formula & symmetry & case & functional & theoretical energy gap [eV] & observed \\
\hline
rock-salt NaCl & Fm-3m & - & PBE0 & 7.33 & band gap = 8.7 eV (single crystal, direct) \\
hexagonal Zn$_{2}$InGaO$_{5}$ & P6$_{3}$/mmc, No. 194 & +4.5% biaxial strain in the (0001) plane & PBE & 0.83 & unstrained Zn2InGaO5 (P63/mmc): band gap = 3.23 eV (powder, optical gap) \\